First-principles data

At the PBEsol level, a (110) slab of RuNiGaAl (space group No. 99) (4.2-Å-thick slab) shows an electronic density of states near the Fermi level (within about 0.2 eV) of 0.851 states/eV per atom. At the LDA level, a neutral H interstitial in AlB2-type TaB2 (space group P6/mmm) (under +0.75% of biaxial strain in the (0001) plane, 24-atom cell, B-rich) (remark: doubtful: it includes the strain energy of another functional's geometry) shows an E_form of 1.9 eV. At the PBEsol level, a Se-for-Cl substitution in monoclinic KO₃Cl (1/8 substitution) shows a substitution energy of -1.1 eV. At the PBE+D4 level, a (100) slab of CaMgH₄ (space group No. 11) (11.5-Å-thick slab) shows a calculated Eg^dir of 2.930 eV. Experimentally, bulk GaN (wurtzite, P63mc) has a band gap of 3.5 eV. At the PBE0@PBE level, a (11-20) slab of gallium nitride (8.0-Å-thick slab) shows a calculated energy gap of 3.7 eV. According to PBEsol, silicon (space group No. 2) has a lattice constant a of 3.844 Å, a b of 6.335 Å and a lattice parameter c of 7.173 Å. According to GFN1-xTB (tight binding), GaAl₂P₂As (space group No. 44) has an average volume per atom of 22 Å^3/atom. At the r2SCAN level, a (001) slab of D0a Cu₃Al (9.1-Å-thick slab) (remark: doubtful: it includes the strain energy of another functional's geometry) shows a surface energy per unit area of 1.5 J m⁻². At the PBE level, the (11-20) surface of Ga3P2As (space group P3m1) (5.9 Å film) shows a surface energy per unit area of 0.7 J m⁻². At the PBE level, Pt2Mo-type VNi₂ shows an electronic density of states near the Fermi level (within about 0.2 eV) of 0.849 states/eV per atom and an average Fermi velocity of 3.507 10⁵ m/s. At the LDA level, SbGaSe₂Te (space group No. 12) (remark: doubtful: it includes the strain energy of another functional's geometry) shows a formation energy of -0.2 eV per atom. At the LDA level, a two-dimensional crystal of Ga₂SeS (space group No. 12) (2 layers thick) shows a conduction band minimum below the vacuum level of 4.3 eV. According to PW91, the (010) surface of W2GeSi3 (space group Amm2) (6.9 Å film) has a vacuum work function of 4.5 eV. According to PBE, a Cr-for-Mn substitution in Sc₂MnSe₄ (space group No. 141) (1/4 substitution) has a lattice constant a of 7.878 Å, a lattice parameter c of 11.13 Å, an average bond length at the dopant site (4 nearest neighbors) of 2.520 Å and a volume change per atom of -0.266 %. According to HSE03, CsK₂RbI₂Br₂ (space group No. 119) has a calculated maximum bandgap in the neighbourhood of the Fermi energy of 4.602 eV and a calculated E_gap (HOMO-LUMO) of 4.602 eV. Experiment gives bulk ZrO2 (tetragonal, P42/nmc) a band gap of 5.8 eV. At the HSE03 level, the (100) surface of ZrO2 (space group P42/nmc) (9.1 Å film) shows a calculated energy gap of 4.1 eV.